NiPd$_3$PtFe$_5$ [P4mm, tetragonal], (1 1 0)-oriented surface, 5.6 Å film by r2SCAN meta-GGA => vacuum work function 4.60 eV
GaFrS$_2$ [C2/c, monoclinic], (0 0 1)-oriented surface, 10.9 Å film by HSE06 hybrid DFT => ⟨d$_{NN}$⟩ 2.577 Å, film thickness measured between the outermost atomic centers 10.01 Å, smallest interatomic separation 2.096 Å
Tl2O6BrCl [R3m] by r2SCAN meta-GGA (remark: doubtful) => hole effective mass m$_h$* harmonically averaged over directions 1.493 m0
Cu$_5$Ni$_6$Ta [P2/m, monoclinic], neutral tantalum on the copper site (next to 3 Cu, 8 Ni and 1 Ta), 24-atom cell, from the pure elements by PET-OMat-S (machine-learned potential) => ΔE$_f$ -0.61 eV
Sn$_3$TiO$_8$ [Immm, orthorhombic] by HSE06 hybrid DFT (remark: doubtful) => electron effective mass m* 0.43 m0
Nb2RhCo2 [P4/mbm], (100) surface, 6.7 Å film by BEEF-vdW => vacuum work function 4.24 eV
Zn$_3$Au$_2$ [Fdd2, orthorhombic], (0 1 0)-oriented surface, 13.2 Å film by GGA-PBEsol (remark: doubtful) => near-Fermi-level density of states (DOS, window half-width ≈ 0.2 eV) 0.267 states/eV per atom
ordered CdS$_{0.75}$Se$_{0.25}$ [Pm, monoclinic], neutral sulfur monovacancy (site 3 of 3), 32-atom cell, from the pure elements by r2SCAN meta-GGA => ΔE$_f$ 3.13 eV
Ni$_4$Co$_3$V [I4/mmm, tetragonal] by GGA-PBEsol => formation enthalpy -0.09 eV atom⁻¹
Pd$_9$TaMg$_2$ [P4/mmm, tetragonal] by rev-vdW-DF2 => near-Fermi-level density of states (DOS, window half-width ≈ 0.4 eV) 0.703 states/eV per atom
Mn6N [C2/m], neutral N interstitial, 28-atom cell by r2SCAN meta-GGA => near-Fermi-level density of states (DOS, window half-width ≈ 0.4 eV) 1.115 states/eV per atom
CsPbI3 [Cmcm] by PET-OMat-S (machine-learned potential) => formation enthalpy -1.17 eV atom⁻¹ [observed: CsPbI3 (Pnma): formation enthalpy -538.9 kJ/mol (solution calorimetry in DMSO)]